SnHgAg2STe3 in Cm, no. 8 ((010) biaxial strain, ε = -1.6%) was studied in GW (G0W0@r2SCAN) (remark: doubtful), where its calculated direct gap E_g,dir equals 0.336 eV. Within DFT-PBEsol, CoRh2Al2 in I4/mmm is found to have a theoretical density of 7.995 g/cc, an average distance from each atom to its closest neighbor of 2.516 Å, a lattice parameter along the a axis of 3.129 Å, a unit-cell parameter c of 13.52 Å and a mean distance d_avg of the 12 nearest atoms from the Rh site of 2.696 Å. SnBrCl in Cmmm, no. 65 was studied in DFT-r2SCAN, where its calculated energy gap equals 1.87 eV. Within DFT-r2SCAN, Cr2CaS4 in P2/m, no. 10 (moments aligned ↑↑↓) is found to have a maximum local spin moment of 2.843 μB and a total energy with respect to the solution started from parallel spins of -0.380 meV per Cr atom. Within optB88-vdW, 4H-Ge ([0001]–[11-20] shear strain: +4.5%) (remark: doubtful: differences from other cells or methods may come from unequal k-meshes, smearings or other settings) is found to have a minimum optical phonon frequency ω_min at the Γ point (imaginary modes negative) of 45.46 cm⁻¹. GaInCu2S4 in I-42m, no. 121 (at a pressure of 4.5 GPa) was studied in DFT-PBEsol, where its harmonic mean of the directional hole effective masses equals 0.258 m_e. GaCr in P21, no. 4 was studied in DFT-r2SCAN, where its DOS near E_F (about ±0.2 eV) equals 0.434 states/eV per atom and its maximum local spin moment equals 3.394 μB. Within vdW-DF-C09, Al5Pt2Ir3 in P4/mmm, no. 123 ((001) biaxial strain, ε = -1%) is found to have a calculated energy gap of 0.00 eV. Within DFT-PBEsol, Ba3SrGe2O8 in Amm2 is found to have a mean atomic volume of 14.2 Å^3/atom. Within PET-OMAD-S (machine-learned potential), Hf3CdC2 in P63/mmc (+2.4% biaxial strain in the (11-20) plane) is found to have a mean atomic volume of 16.1 Å^3/atom. Al4Ga2P5As in P3m1, no. 156 (-4.5% biaxial strain in (0001), no Poisson relaxation) was studied in DFT-HSE06, where its calculated direct gap E_g,dir equals 2.842 eV, its median of the optical transition energies equals 5.961 eV, its energy difference ΔE with respect to the unstrained lattice equals 64.61 meV atom⁻¹ and its mean biaxial stress (tension positive) equals -11.88 GPa. Within DFT-PBEsol, ScPS2Se2 in P1, no. 1 (remark: doubtful) is found to have a static k value of 14.9. Al4Nb3 in Immm, no. 71 was studied in rMS-RPBEl, where its DOS near E_F (about ±0.2 eV) equals 0.524 states/eV per atom. Within RPA@r2SCAN, AlIn2SbAs2 in P-3m1, no. 164 is found to have a ΔE_f of -0.13 eV atom⁻¹. Within DFT-PBEsol, WBa3O6 in Fm-3m, no. 225 (at a pressure of 15 GPa) is found to have a mean atomic volume of 15.3 Å^3/atom. Cu2CdO3 in Cmmm, no. 65 was studied in HISS, where its DOS near E_F (about ±0.2 eV) equals 0.226 states/eV per atom. ZnAgSc2 in Pmma, no. 51 was studied in MACE-MPA-0 (machine-learned potential) (remark: without LO-TO splitting), where its highest Γ-point phonon frequency equals 187 cm⁻¹. Within DFT-PBEsol, Cs3KAg2Sb2 in Pm is found to have a calculated direct gap E_g,dir of 1.093 eV. Within HISS, PtBa in P63/mmc, no. 194 is found to have a single-crystal elastic constant C44 of 17.29 GPa, an isotropic Poisson ratio (VRH) of 0.334, a longitudinal sound velocity v_l (polycrystalline) of 2.959 km/s, a S-wave velocity of the polycrystalline material of 1.478 km/s and a Debye temperature derived from elastic moduli of 158.0 K. Within evGW0@r2SCAN, K2TeBrCl5 in I4mm (-1.2% uniaxial strain along [100]) is found to have a calculated direct gap E_g,dir of 4.473 eV. Within DFT-PBEsol, MgSc2Fe in P4/mmm (-1% biaxial strain in the (001) plane) is found to have a minimum optical phonon frequency ω_min at the Γ point (imaginary modes negative) of 127.1 cm⁻¹. Within mBEEF, GaIn5Co8Cu2 in I4/mmm, no. 139 is found to have a DOS near E_F (about ±0.4 eV) of 0.686 states/eV per atom, a DOS spin polarization near E_F of -49.78 % and a maximum local spin moment of 1.780 μB. Within MGGAC, ordered Sr0.5Ca0.5O in P-3m1, no. 164 is found to have a m_e* of 0.77 m_e. hexagonal CdSe was studied in DFT-HSE06, where its mean atomic volume equals 29.0 Å^3/atom. Experiment gives it a volume of 28.05 Å³/atom (diffraction).